Calculations on perovskite KZnF3 (Pm-3m) with PBEsol, Reuss's bound at 300 K, on the crystal relaxed again in that yield a B0 of 74 GPa. In experiments on it, the bulk modulus is 79.97 GPa (cubic perovskite, 295 K, adiabatic, from single-crystal elastic constants, ultrasonic pulse). Calculations on Co₃O₄ (Fd3̄m) with r²SCAN+D4 yield a calculated smallest valence-to-conduction band separation at the same k-point of 1.31 eV. With r²SCAN+D4, we obtain for Ti₂InC MAX phase a shear modulus (isotropic average) of 108 GPa, an effective isotropic Young modulus Y of 259 GPa, an isotropic Poisson's ratio of 0.194, an elastic constant C11 of 311 GPa, an elastic constant C12 of 71.9 GPa and an elastic constant C13 of 59.0 GPa. Calculations on ZnSnSb2 (I-42d) with PBE0 yield a cell length a of 6.315 Å and a c lattice constant of 12.664 Å. As measured, it has a = 6.284, c = 12.556 Å (295 K, powder XRD). Calculations on tetragonal Cd₃P₂ with RPBE yield an E_form of -0.10 eV per atom. In experiments on Cd3P2 (P42/nmc), the formation enthalpy is -100.9 kJ/mol (298 K). Calculations on orthorhombic CaGeO₃ perovskite with r²SCAN0 yield a B0 of 222 GPa. In the lab, CaGeO3 (Pnma) shows a bulk modulus of 194 GPa (orthorhombic perovskite, single crystal, high-pressure single-crystal X-ray diffraction). Calculations on hcp Re (P6₃/mmc) with r²SCAN+rVV10 yield a cell length a of 2.752 Å and a c lattice constant of 4.452 Å. Experimentally, it has a = 2.76, c = 4.46 Å (hexagonal). Calculations on D024 HfPd3 (P63/mmc) with LAK yield a V/N of 16.6 Å^3/atom. Experimentally, HfPd3 (P63/mmc) has a volume of 15.57 Å³/atom (diffraction). With revPBE+D3, we obtain for galena (PbS) (Fm3̄m) a νTO(Γ) of 82.9 1/cm. When it is measured, the zone-centre TO phonon is 67 cm⁻¹ (NaCl type, 77 K). Calculations on Heusler Cu₂NiSn with RPBE yield an E_form of 0.06 eV per atom. In experiments on Cu2NiSn (alloy, Fm-3m), the formation enthalpy is -56.39 kJ/mol (298 K, tin solution drop calorimetry). With SCAN, we obtain for claudetite I (As₂O₃) a cell length a of 4.554 Å, a length of lattice vector b of 13.077 Å, a c lattice constant of 6.774 Å and a lattice angle β of 127.42 °. In the lab, As2O3 (P21/c) shows a = 4.546, b = 13.001 Å (X-ray diffraction, on the paper's own axes). Calculations on KBO₂ (R3̄c) with revPBE+D3 yield a V/N of 14.5 Å^3/atom. Experiment gives KBO2 (R-3c) a volume of 14.37 Å³/atom (diffraction). Calculations on PtAs2 (Pa-3) with hybrid DFT (HSE06) yield a calculated band gap Eg of 0.69 eV. When it is measured, the band gap is 0.5 eV. With hybrid DFT (HSE06), we obtain for triphylite (LiFePO₄) (structure relaxed with r2SCAN+D4) (remark: on the structure from r²SCAN+D4) an optical dielectric constant of 2.94. Calculations on InAlP₂ (I4̄2d) with PBE0 yield a cell length a of 5.681 Å and a c lattice constant of 11.316 Å. Calculations on calcite-type GaBO3 (R-3c) with r²SCAN+D3 yield a cell length a of 4.567 Å and a c lattice constant of 14.148 Å. As measured, GaBO3 (R-3c) has a = 4.571, c = 14.192 Å (single crystal, 293 K, single-crystal X-ray diffraction). With revPBE, we obtain for ScCu₂ (I4/mmm) a V/N of 15.7 Å^3/atom. Calculations on BaFeSi₄O₁₀ (P4/ncc) with RPBE yield a shear modulus (isotropic average) of 25.6 GPa, an effective isotropic Young modulus Y of 69.0 GPa, an isotropic Poisson's ratio of 0.345, an elastic constant C11 of 154 GPa, an elastic constant C12 of 66.4 GPa and an elastic constant C13 of 44.5 GPa. Calculations on rhombohedral CsGeBr₃ with DFT (r2SCAN) yield a cell length a of 7.940 Å and a c lattice constant of 10.085 Å. When it is measured, a = 7.899, c = 9.998 Å (powder X-ray diffraction). Calculations on rock-salt TaC (Fm-3m) with r²SCANh yield a cell length a of 4.454 Å. As measured, TaC (Fm-3m) has a = 4.455 Å (face-centred cubic). Calculations on rock-salt VO (Fm-3m) with vdW-DF3-opt2 yield an E_form of -1.85 eV per atom. Experiment gives VO (Fm-3m) a formation enthalpy of -432 kJ/mol (cubic). Calculations on KOH (P2₁/c) with vdW-DF2 yield an E_form of -1.49 eV per atom. In the lab, KOH (P21/m) shows a formation enthalpy of -424.7 kJ/mol (298 K). With DFT (r2SCAN), we obtain for zinc-blende InP (F-43m) a B0 of 68 GPa. As measured, it has a bulk modulus of 71.1 GPa (zincblende, single crystal, 300 K, from measured elastic constants, ultrasonic wave velocities). Calculations on Ti₂GaN (P6₃/mmc) with r²SCAN+D4 yield a V/N of 12.8 Å^3/atom.